Within r²SCAN, the (2 0 1) facet of TiIrGe (space group Pnma, No. 62) (remark: perhaps lowered by a distortion) is found to have a surface energy γ of 1.87 J/m^2.
Experiment gives CaSiO3 (P21/c) a volume of 13.24 Å³/atom (diffraction). wollastonite-2M (CaSiO$_3$) was studied in r²SCAN, where its cell volume per atom equals 13.2 A^3/atom.
Within r²SCAN, the (2 $\bar{1}$ 1) facet of AgCuSn$_5$Te$_7$ (space group P1, No. 1) (remark: perhaps lowered by a distortion) is found to have a surface energy γ of 0.24 J/m^2.
Li21Pd16H21 (space group Pmmm) was studied in r²SCAN, harmonic, where its r2SCAN wavenumber of the lowest Γ-point optical phonon (negative when imaginary) equals 33 cm-1, its highest Γ-point phonon frequency without LO-TO splitting (r2SCAN) equals 1695 cm-1, its min. cell-doubling phonon freq. (r2SCAN, imaginary as negative) equals 11 cm-1, its r²SCAN minimum phonon frequency (negative if imaginary, otherwise set to 0) equals 0 cm-1, its r²SCAN maximum phonon frequency ω$_{max}$ equals 1700 cm-1 and its centre of gravity of the r²SCAN vibrational density of states equals 499 cm-1.